With HSE06, we obtain for CuGaSSe (I212121) a calculated smallest direct gap of 1.486 eV. In experiments on CuGaSSe (I-42d), the band gap is 2.08 eV (experimental value quoted from Samanta).

With PBE, we obtain for Ta (Im-3m) a density of states within about 0.2 eV of the Fermi level of 1.355 states/eV per atom and a mean Fermi velocity of 5.842 10⁵ m/s.

Calculations on Sc4GaN5 (I4/m) with PBEsol (remark: doubtful) yield an electron effective mass of 0.34 m_e.

Calculations on K2Li8TaNbO10 (P1) with PET-OMat-S (machine-learned potential) yield a volume of 11.3 Å³/atom.

With PBE, we obtain for SiGe3 (P-4m2) (+1.2% (001) biaxial strain) a lowest optical phonon at the zone centre (negative if imaginary) of 85.61 cm⁻¹.

With PBEsol, we obtain for Hg2PF (R3m) (P = 4.5 GPa) a volume of 17.7 Å³/atom.

Calculations on FePtNi6 (Pmm2) (+1% (001) biaxial strain) with EAM (force field) yield a volume of 11.2 Å³/atom.

Calculations on AlInO3 (R-3c) with HSE03 yield a calculated band gap of 3.26 eV.

Calculations on FeAsS (P21/c) (-1% (100) biaxial strain) with PBE (remark: doubtful: the k-points may have missed a band edge, or a crossing of bands) yield a calculated band gap of 0.77 eV. In the lab, unstrained FeAsS (P21/c) shows a band gap of 0.78 eV.

With PBE, we obtain for SnSiO4 (Imm2) (P = 7.5 GPa) (remark: doubtful) a hole mass (harmonic mean over directions) of 3.561 m_e.

With PBE+D3(BJ), we obtain for TiS2 (P-3m1) a volume of 17.9 Å³/atom. When it is measured, the volume is 19.14 Å³/atom (diffraction).

Calculations on ZrGeSi4N8 (Pm) with PET-OMat-S+D3(BJ) (machine-learned potential) yield a volume of 11.8 Å³/atom.

With PET-OMat-S (machine-learned potential), we obtain for FeB-type MnB (Pnma) (P = 4.5 GPa) a volume of 8.2 Å³/atom. In the lab, MnB (Pnma) at ambient pressure shows a volume of 8.59 Å³/atom (300 K, diffraction).

With WC, we obtain for Co7Ni (Pmm2) (-1.5% (001) biaxial strain) a density of states within about 0.2 eV of the Fermi level of 0.814 states/eV per atom, a spin polarisation near the Fermi level of -60.04 % and a largest spin moment on one atom of 1.649 μB.

With PBEsol, we obtain for Cd2PI (P3m1) (uniaxially strained by +2% along [11-20]) (remark: without LO-TO splitting) a highest zone-center phonon of 300 cm-1.

With rSCAN, we obtain for Pb2BiPS6 (C2/m) (remark: doubtful: it includes the strain energy of another functional's geometry) a formation energy of -0.20 eV/atom.

With PBEsol, we obtain for Na2SnCPO7 (P21/m) a mean distance from the P site to its 4 nearest neighbours of 1.555 Å.

With PBE+U, we obtain for Ag2CoNiF7 (C2/m) a volume of 13.3 Å³/atom.

With PBE, we obtain for Cu2O (Pn-3m) a shear modulus (Hill average) of 8.06 GPa, a Young's modulus (Hill average) of 23.60 GPa, an elastic constant C44 of 7.46 GPa, a transverse speed of sound in a polycrystal of 1.165 km/s and an elastic Debye temperature of 166.9 K. When Cu2O (Pn-3m) is measured, the shear modulus is 10.35 GPa (cuprite), the Young's modulus is 30.12 GPa (cuprite, 293 K), the C44 is 10.9 GPa (cubic) and the Debye temperature is 182 K (298 K, from Debye-Waller factor, using heavy-atom mass only, X-ray diffraction).

Calculations on InGaN2 (P3m1) with HSE06 yield a calculated band gap of 1.56 eV. In experiments on In0.5Ga0.5N (alloy, wurtzite, P63mc), the band gap is 1.75 eV (film, 295 K, optical absorption).

Calculations on CoMnP (P-62m) (uniaxially strained by -0.75% along [1-100]) with PBEsol yield a mean transverse strain of 0.228 %.

Calculations on SrCaF4 (R-3m) (+3% biaxial strain in the (0001) plane, other dimensions held) with GW (G0W0@PBE) yield a calculated band gap of 9.93 eV.

With PBEsol, we obtain for SnSi2O6 (C222) (+4.5% equibiaxial strain in (001), other strain components zero) a calculated band gap of 2.85 eV.

With PBEsol, we obtain for CdInAlO4 (R3m) (-0.75% (0001) biaxial strain) a lattice constant a of 3.296 Å, a lattice constant c of 27.18 Å, a density of 6.201 g/cm³, a mean distance to the nearest neighbour of 1.996 Å, a shortest distance from In to its first shell of neighbours of 2.167 Å and a longest distance from In to its first shell of neighbours of 2.205 Å.

Calculations on zincite (ZnO) with CHGNet 0.3.0 (machine-learned potential) yield an elastic constant C44 of 30.14 GPa, a Poisson's ratio (Hill average) of 0.377, a longitudinal speed of sound in a polycrystal of 5.505 km/s, a transverse speed of sound in a polycrystal of 2.450 km/s and an elastic Debye temperature of 355.6 K. When it is measured, the C44 is 42.5 GPa (hexagonal, single crystal, 293 K), the Poisson's ratio is 0.356 (wurtzite, single crystal, average computed from measured stiffnesses), the longitudinal speed of sound is 6.4 km/s (300 K), the transverse speed of sound is 2945 m/s (wurtzite) and the Debye temperature is 416 K (wurtzite, calorimetric, low-temperature limit).

With LDA, we obtain for LaRhGe3 (I4mm) a volume of 19.0 Å³/atom.

With revPBE, we obtain for Ga6P5As (P3m1) (+2% biaxial strain in the (0001) plane) a calculated smallest direct gap of 0.686 eV.

With GLLB-SC, we obtain for Rb5AgTe3 (P-62m) (remark: doubtful) a hole mass (harmonic mean over directions) of 3.151 m_e.

With PBEsol, we obtain for VO2 (I4/m) (P = 10 GPa) a magnetic moment of 0.33 μB/atom.

With PBE+D3(BJ), we obtain for W3MoSe8 (Imm2) (-0.5% (001) biaxial strain) (remark: doubtful) an electron effective mass of 0.47 m_e.

With rSCAN, we obtain for beta-Co a density of states within about 0.2 eV of the Fermi level of 0.688 states/eV per atom, a mean Fermi velocity of 5.282 10⁵ m/s, a spin polarisation near the Fermi level of -62.60 % and a largest spin moment on one atom of 1.962 μB. When Co (cubic close-packed (fcc), nanocrystalline, Fm-3m) is measured, the ordered moment is 1.8 μB (film, 21.6 nm, for Co, 300 K, SQUID magnetometry).

Calculations on BeNi (Pm-3m) with PBE (remark: without LO-TO splitting) yield a highest zone-center phonon of 481 cm-1.